Simulation summary

FeCu4S4 (I-42m), at 3 GPa
functional: DFT (PBEsol)
total magnetic moment per atom: 0.44 Bohr magnetons per atom

cubic AlAg2Ti (Fm-3m)
functional: PET-OMAD-S (machine-learned potential)
G_H: 28.09 GPa
isotropic Young's modulus in the Voigt–Reuss–Hill (VRH) scheme: 78.05 GPa
c11: 124.6 GPa
c12: 114.3 GPa
c44: 70.88 GPa
ν_H: 0.390

monoclinic ordered Sn0.625Si0.375 (Cm)
functional: SG4
V/N: 28.5 A^3/atom

triclinic Al2MgSeS2Te (P1)
functional: DFT (PBEsol)
static dielectric constant ε_0: 8.5

HfPt (Cmcm), on the lattice of TiPt
functional: HISS
density of states N(E) averaged over approximately E_F ± 0.2 eV: 0.352 states/eV per atom
average Fermi velocity: 4.312 10⁵ m/s

orthorhombic GaSc2N3 (Pmmm)
functional: DFT (PBEsol)
lowest zone-center optical phonon frequency (negative if imaginary): -82.30 cm⁻¹

monoclinic Sn2Be2PAs3 (C2), +3% isotropic strain within the (001) plane
functional: rMS-RPBEl
E_strained − E_unstrained: 15.46 meV per atom
⟨σ_∥⟩ (tension positive): 3.688 GPa

cubic HgCs2Se (Fm-3m)
functional: PET-MAD-S 1.6 (machine-learned potential)
polycrystalline longitudinal elastic wave velocity v_l: 2.030 km s⁻¹
v_t (polycrystal): 1.036 km s⁻¹
Debye temperature from elastic constants: 100.7 K

orthorhombic AgNb2 (Fmmm), using the Nb2Cu cell parameters
functional: hybrid DFT (HSE06)
remark: without LO-TO splitting
highest Γ-point phonon frequency: 276 cm⁻¹

IrAl7 (Cmmm)
functional: DFT (PBEsol)
lowest zone-center optical phonon frequency (negative if imaginary): 94.51 cm⁻¹
electron-phonon coupling constant λ: 0.502
electron MFP at 300 K: 8.045 nm

Ca2Au2AsP (P3m1), +3.6% shear strain between [0001] and [11-20]
functional: PET-MAD-S 1.6 (machine-learned potential)
remark: doubtful
lowest zone-center optical phonon frequency (negative if imaginary): 37.77 cm⁻¹

BaWF6 (Fm-3m), +2% uniaxial strain along [001]
functional: DFT (PBEsol)
E_strained − E_unstrained: 2.968 meV per atom
uniaxial stress (tension positive): 1.843 GPa

Cd3Zn3S5Te (P3m1)
functional: revPBE0
calculated smallest direct gap: 1.243 eV

rhombohedral CuKCl2 (R-3m)
functional: HISS
calculated band gap: 5.49 eV

monoclinic GaAgSeTe (Cc)
functional: DFT (r2SCAN)
hole effective mass m_h* harmonically averaged over directions: 0.195 mₑ

ε-molybdenum(VI) oxide, -0.75% uniaxial deformation along [001]
functional: hybrid DFT (HSE06)
calculated smallest direct gap: 4.272 eV
experiment: MoO3 (orthorhombic alpha-MoO3, Pnma): smallest direct gap = 3.2 eV (nanostructure, diffuse reflectance spectroscopy)

InAl3N2As2 (P3m1), at 10 GPa
functional: DFT (r2SCAN)
change in cell volume: -7.902 %

monoclinic ordered GeSe0.75S0.25 (Cm)
functional: DFT (r2SCAN)
ΔE_f: -0.14 eV atom⁻¹

PtAu3 (Pmmm)
functional: r2SCAN-L
density of states N(E) averaged over approximately E_F ± 0.2 eV: 0.361 states/eV per atom
average Fermi velocity: 7.766 10⁵ m/s

tetragonal SnIn2ZnN4 (I-4)
functional: PBEsol on HSE06 bands + spin-orbit coupling
directionally averaged electron mobility at 300 K: 3813 cm2/V·s
in-plane (basal) electron mobility at 300 K: 3851 cm2/V·s
electron mobility along the c axis at 300 K: 3737 cm2/V·s
hole mobility at 300 K averaged over x, y and z: 64.29 cm2/V·s
300 K ab-plane hole mobility μ_h: 64.17 cm2/V·s
μ_h along c at 300 K: 64.53 cm2/V·s

Ta2CB (P-3m1)
functional: DFT (PBEsol)
ΔE_f: -0.18 eV atom⁻¹

rhombohedral ZnCd2BeTe4 (R3m)
functional: hybrid DFT (HSE06)
lattice constant a: 4.391 Å
lattice parameter c: 43.65 Å
crystal density: 5.533 g cm⁻³
mean nearest-neighbour (NN) spacing: 2.625 Å
shortest Be nearest-neighbour distance: 2.420 Å
longest Be–X distance (X = first-shell neighbor): 2.628 Å

monoclinic SrBa5Se2Te4 (C2/m)
functional: DFT (r2SCAN)
average bond length from Sr to its 6 closest atoms: 3.381 Å
average bond length from Ba to its 6 closest atoms: 3.450 Å

trigonal Ni2ZrP2 (P-3m1)
functional: DFT (r2SCAN)
remark: doubtful: the average over energy may be far from the value at the Fermi level itself, and can even change the other way
density of states N(E) averaged over approximately E_F ± 0.2 eV: 0.720 states/eV per atom